Computed values

AsGaRa (space group P3m1, #156), (11-20) surface, thickness t = 6.5 Å
functional: hybrid DFT (HSE06)
EA: 2.45 eV

O8SrTeV2 (space group C2/m, #12)
functional: DFT (r2SCAN)
V/N: 15.6 A^3/atom
experimental value: O8SrTeV2 (P-1): volume = 14.86 Å³/atom (293 K, diffraction)

RuPdGa2 (space group P4/mmm)
functional: DFT (PBEsol)
compression modulus: 192 GPa

BeHg5Te6 (space group Cm, #8), (010) surface, thickness t = 20.2 Å
functional: SCAN
EA: 4.65 eV

CaSn2O4 (space group Imma), Ga substituting for Sn (6-fold site), 1 in 8
functional: SCAN+rVV10
calculated largest gap near EF: 1.264 eV
calculated HOMO-LUMO gap: 0.000 eV

La2Ni (space group C2/m, #12)
functional: hybrid DFT (HSE06)
calculated bandgap: 0.00 eV

ReOCl4 (space group I4), neutral Cl vacancy, 30-atom cell
functional: BEEF-vdW
cell spin magnetic moment: 6 μ_B
highest spin moment of any atom: 1.218 μ_B

Hf2Ir3Sc2 (space group R-3m, #166), Ag substituting for Ir (Ag_{Ir}) (11-fold site), 1 in every 21 substituted
functional: DFT (r2SCAN)
lattice parameter a: 4.545 angstrom
length of lattice vector c: 22.47 angstrom
doped-site bond distance d_avg, averaged over the 11 nearest neighbours: 2.960 angstrom
relative change in volume per atom: 0.771 %